First-principles data

r²SCAN run on ordered Ge0.125Si0.875 [Pm, No. 6], on the lattice of SnSi7 finished: Hill shear modulus = 63.20 GPa, modulus of elasticity (Hill average) = 146.2 GPa, polycrystalline Poisson's ratio ν (Hill average) = 0.157, polycrystalline P-wave velocity = 7.772 km s⁻¹, transverse wave speed c_T in a polycrystalline solid = 4.957 km s⁻¹
DFT-LDA run on TiSSe [P3m1, No. 156] finished: density of states within about 0.2 eV of the Fermi energy = 0.270 states/eV per atom, mean Fermi velocity ⟨v_F⟩ = 3.706 10⁵ m/s
GGA-PBE run on AlB2-type scandium diboride [P6/mmm, No. 191], -0.5% uniaxial strain along [1-100] finished: density of states within about 0.2 eV of the Fermi energy = 0.304 states/eV per atom, mean Fermi velocity ⟨v_F⟩ = 6.040 10⁵ m/s, energy relative to the unstrained structure = 0.410 meV atom⁻¹, uniaxial stress σ (positive in tension) = -2.490 GPa
HSEsol run on CuTe2Br [P21/c, No. 14] finished: calculated direct gap E_g,dir = 1.403 eV; vs expt.: optical gap = 1.2 eV (single crystal, 298 K, spectral reflectance)
GGA-PBE run on CoPb2TeO6 [Fm-3m, No. 225] (remark: not the ground state) finished: V/N = 13.1 Å3/atom; vs expt.: volume = 12.82 Å³/atom (diffraction)
GW (G0W0@PBEsol) run on c-hafnium oxide, at 3 GPa finished: calculated direct gap E_g,dir = 5.381 eV; vs expt.: HfO2 (monoclinic, P21/c) at ambient pressure: smallest direct gap = 5.61 eV (powder, 300 K, diffuse reflectance)
GGA-PBEsol run on cobalt aluminide (CoAl) [R-3m, No. 166] finished: a-axis lattice constant = 2.682 Å, c = 11.50 Å, mass density = 5.971 g/cm³, avg. NN distance r_NN = 2.465 Å, smallest first-neighbour distance of aluminum = 2.465 Å, maximum distance from Al to its first-shell neighbors = 2.682 Å; vs expt.: CoAl (Pm-3m): density = 6.07 g/cm³ (pycnometric)
GGA-PBEsol run on RbLiF2 [C2/c], +1.6% uniaxial strain along [100] finished: V/N = 15.7 Å3/atom; vs expt.: unstrained RbLiF2 (C2/c): volume = 15.92 Å³/atom (diffraction)
GGA-PBE run on Mn3SnN [R-3m] finished: a-axis lattice constant = 5.564 Å, c = 7.081 Å, mass density = 7.809 g/cm³, avg. NN distance r_NN = 2.151 Å, smallest first-neighbour distance of tin = 2.782 Å, maximum distance from Sn to its first-shell neighbors = 2.855 Å
AM05 run on LiInBr2 [P4/mmm] (remark: doubtful: it includes the strain energy of another functional's geometry) finished: formation energy from the elements = -1.07 eV atom⁻¹
MACE-MPA-0 (machine-learned potential) run on TiNb2N3 [Immm], -1% uniaxial strain along [001] finished: energy relative to the unstrained structure = 0.558 meV atom⁻¹, uniaxial stress σ (positive in tension) = -1.716 GPa
RPBE run on silicon-III (remark: doubtful) finished: minimum optical phonon frequency ω_min at the Γ point (imaginary modes negative) = 158.1 cm-1